DFT results

fluorite-type SrCl2 (space group Fm-3m) | SevenNet-0 (machine-learned potential) | VRH shear modulus G: 15.32 GPa | polycrystalline Young's modulus (Hill): 40.41 GPa | elastic stiffness c11: 70.80 GPa | elastic stiffness c12: 20.41 GPa | elastic stiffness c44: 10.85 GPa | ν_VRH: 0.319 [observed: shear modulus = 14.41 GPa (fluorite, single crystal, 298 K, isotropic Hill average from single-crystal elastic constants, Brillouin scattering), C11 = 68 GPa (fluorite, single crystal, 300 K, ultrasonic), C12 = 16.4 GPa, C44 = 9.72 GPa (195 K, ultrasonic pulse echo), Poisson's ratio = 0.313 (fluorite, 300 K, Hill average of single-crystal constants, pulse ultrasonic elastic constants)]
ordered Al0.5Ga0.5BAs2 (space group P-42m), keeping the AlGaB2P4 lattice | LDA | lowest zone-center optical phonon frequency (negative if imaginary): 86.25 cm^-1
YCl (space group P63mc) | r2SCAN+D3(BJ) | average volume per atom: 25.9 A^3/atom
KBe2BO3F2 (space group R32), under 5 GPa pressure | PBEsol | lowest zone-center optical phonon frequency (negative if imaginary): 111.9 cm^-1 | direction-averaged optical dielectric constant: 2.456 | static refractive index n(0) averaged over directions: 1.567 | extraordinary minus ordinary refractive index: -0.082 [observed: KBe2BO3F2 (R32) at ambient pressure: refractive index = 1.4 (single crystal, at 656.3 nm, along c), size of the birefringence = 0.08 (single crystal, at 200 nm)]
zincblende GaSb (space group F-43m), (001)-plane biaxial strain: +2%, cell clamped out of plane | LDA | strain energy per atom: 8.115 meV per atom | mean biaxial stress (tension positive): 2.231 GPa
TaNbC (space group P3m1) | LDA (VWN) | density of states within about 0.2 eV of the Fermi energy: 0.316 states/eV per atom | average v_F: 3.376 10⁵ m/s
Sr2MnVO6 (space group Fm-3m) | TPSS (remark: doubtful) | net magnetization: 0.20 Bohr magnetons per atom
chalcopyrite ZnGeAs2 | PET-OMAD-S (machine-learned potential) | average volume per atom: 22.4 A^3/atom [observed: volume = 22.40 Å³/atom (diffraction)]
ordered Ba1.5Sr0.5ZrPbO6 (space group I4mm) | PBE | CBM effective mass: 0.22 mₑ
CoNiGeSi (space group P4mm) | PBEsol | calculated bandgap: 0.00 eV
ordered InTe0.5S0.5 (space group Ama2) | LDA | lattice constant a: 6.703 Å | lattice constant b: 11.35 Å | c-axis lattice parameter: 11.21 Å | D_calc: 6.065 g cm⁻³ | mean nearest-neighbour distance: 2.752 Å
NbP (space group Fm-3m) | LDA | D_calc: 6.585 g cm⁻³ | mean nearest-neighbour distance: 2.500 Å | lattice constant a: 4.999 Å | average nearest-neighbor distance at the 6-coordinate P site: 2.500 Å [observed: NbP (tetragonal, I41md): density = 6.5 g/cm³ (298 K)]
KLaZr2O6 (space group I-42m), (100) in-plane biaxial strain of +1.5% | PBEsol | average volume per atom: 13.9 A^3/atom
TaNb2N3 (space group Amm2) | PBE | average volume per atom: 10.7 A^3/atom
ordered Sn0.25Si0.75 (space group Pm) | PBEsol | average volume per atom: 23.2 A^3/atom
Ga2O3 (space group C2/m), keeping the Al2O3 lattice | PBEsol | mean nearest-neighbour distance: 1.814 Å | mean first-shell distance at the Ga site: 1.881 Å
ScAl3O6 (space group R3) | PBEsol0 | calculated direct gap E_g,dir: 7.891 eV
delafossite PdCoO2 (space group R-3m), at 3 GPa | optB88-vdW | average volume per atom: 10.4 A^3/atom
CdZnWO4 (space group Pmc21) | PBEsol (remark: doubtful) | density of states within about 0.4 eV of the Fermi energy: 0.398 states/eV per atom
ordered Zr0.5Ti0.5O2 (space group P-4m2), under 10 GPa pressure | LDA | average volume per atom: 9.6 A^3/atom
Ni2In3 (space group C2/m), under 0.5 GPa pressure | PBEsol | lattice constant a: 5.586 Å | lattice constant b: 3.027 Å | c-axis lattice parameter: 10.47 Å | D_calc: 8.764 g cm⁻³ | mean nearest-neighbour distance: 2.624 Å | average nearest-neighbor distance at the 12-coordinate Ni site: 2.878 Å
ordered Sn0.25Ge0.75S (space group Pm) | rev-vdW-DF2 | hole eff. mass (directional harmonic avg.): 0.445 mₑ
ordered Mg0.375Zn0.625O (space group Pm) | mBJ | calculated direct gap E_g,dir: 3.271 eV
CrGaS2Cl2 (space group Pmm2) | rev-vdW-DF2 | largest local magnetic moment (spin contribution): 2.838 Bohr magnetons
Sr2MnO4 (space group I4/mmm), +0.8% biaxial strain in the (001) plane | CHGNet 0.3.0 (machine-learned potential) | strain energy per atom: 0.629 meV per atom | mean biaxial stress (tension positive): 0.917 GPa
ordered AlP0.5As0.5 (space group P3m1), (0001) in-plane biaxial strain of +3.6% | LDA | strain energy per atom: 29.28 meV per atom | mean biaxial stress (tension positive): 5.840 GPa
Ag3SBr (space group R3), keeping the Ag3SI lattice | PBEsol | lowest zone-center optical phonon frequency (negative if imaginary): 44.86 cm^-1
YSc2N3 (space group P-3m1), [0001] axis strained by +2%, remaining dimensions unchanged | PET-OMat-S+D3(BJ) (machine-learned potential) | lowest zone-center optical phonon frequency (negative if imaginary): 142.6 cm^-1
FeTe, two-dimensional crystal | LDA (remark: doubtful) | density of states within about 0.2 eV of the Fermi energy: 0.778 states/eV per atom | spin polarization near E_F: -9.24 %
novgorodovaite (CaCH2O3Cl), (001) in-plane biaxial strain of +2% | SevenNet-l3i5 (machine-learned potential) | strain energy per atom: 3.435 meV per atom | mean biaxial stress (tension positive): 2.182 GPa
SnPtSe4, sheet, -1% biaxial strain in its plane | PBEsol | mean nearest-neighbour distance: 2.532 Å | out-of-plane distance between the outermost atoms: 3.034 Å | shortest center-to-vertex distance in the Sn coordination polyhedron: 2.672 Å | longest Sn bond length in the first coordination shell: 2.692 Å
Al2In2PAs2Sb (space group Pmm2) | PBEsol+D3 | calculated direct gap E_g,dir: 0.336 eV